Computed values

Formula; Symmetry; Case; Functional; Result; experiment
TiTa2NbO8; No. 71; under 2 GPa; DFT (r2SCAN); "lattice constant a 5.897 Å; lattice constant b 6.785 Å; lattice constant c 6.851 Å; density 7.641 g/cm³; mean distance to the nearest neighbour 2.001 Å; shortest distance from O to its first shell of neighbours 1.991 Å"; -
Ni9Zn7Sb8; No. 225; -; DFT-PBE; lattice constant a 11.73 Å; -
Bi2Se3 (bismuth(III) selenide); No. 62; ε_biax = -1% in the (100) plane; PBE+D3(BJ); "lattice constant a 11.77 Å; lattice constant b 4.079 Å; lattice constant c 11.32 Å; density 8.005 g/cm³; mean distance to the nearest neighbour 2.814 Å; shortest distance from Bi to its first shell of neighbours 2.773 Å"; "Bi2Se3 (Pnma): a = 11.83, b = 4.09, c = 11.62 Å (diffraction, on the paper's own axes); unstrained Bi2Se3 (R-3m): density 7.7 g/cm³ (293 K)"
YNb3C3; No. 187; ε_biax = +3% in the (0001) plane; DFT-PBE; "lattice constant a 3.580 Å; lattice constant c 10.37 Å; density 5.823 g/cm³; mean distance to the nearest neighbour 2.159 Å; shortest distance from Nb to its first shell of neighbours 2.067 Å; longest distance from Nb to its first shell of neighbours 2.217 Å"; -
Zr2TiSnS8; No. 10; +1.5% axial strain in the [100] direction; PBE+D3(BJ); "lattice constant a 6.359 Å; lattice constant b 3.567 Å; lattice constant c 11.25 Å; density 3.940 g/cm³; mean distance to the nearest neighbour 2.514 Å; shortest distance from Ti to its first shell of neighbours 2.451 Å"; -
Pb2CuWO6; I4/m; -; DFT-PBEsol; "lattice constant a 5.335 Å; lattice constant c 8.876 Å; density 9.963 g/cm³; mean distance to the nearest neighbour 2.077 Å; shortest distance from Cu to its first shell of neighbours 1.944 Å; longest distance from Cu to its first shell of neighbours 1.944 Å"; -
TiPtS2Se2; No. 10; -; PBE+D3(BJ); "lattice constant a 5.538 Å; lattice constant b 3.551 Å; lattice constant c 5.881 Å; density 6.677 g/cm³; mean distance to the nearest neighbour 2.454 Å; β of the conventional cell 90.98 °"; -
Mo2N (dimolybdenum nitride); No. 166; ε_biax = -2.25% in the (0001) plane; DFT-PBE; "lattice constant a 2.835 Å; lattice constant c 15.24 Å; density 9.670 g/cm³; mean distance to the nearest neighbour 2.140 Å; shortest distance from N to its first shell of neighbours 2.140 Å; longest distance from N to its first shell of neighbours 2.140 Å"; unstrained Mo2N (phase not stated): density 9.46 g/cm³